Computed values

barium triselenide (P-421m, No. 113) | PBE0 | calculated energy band gap: 2.53 eV; vs lab value: band gap 1.6 eV (powder, optical absorption edge)
InAl3Ga3P4Sb3 (Cm), +1.5% biaxial strain in the (001) plane | HSE | calculated energy band gap: 0.94 eV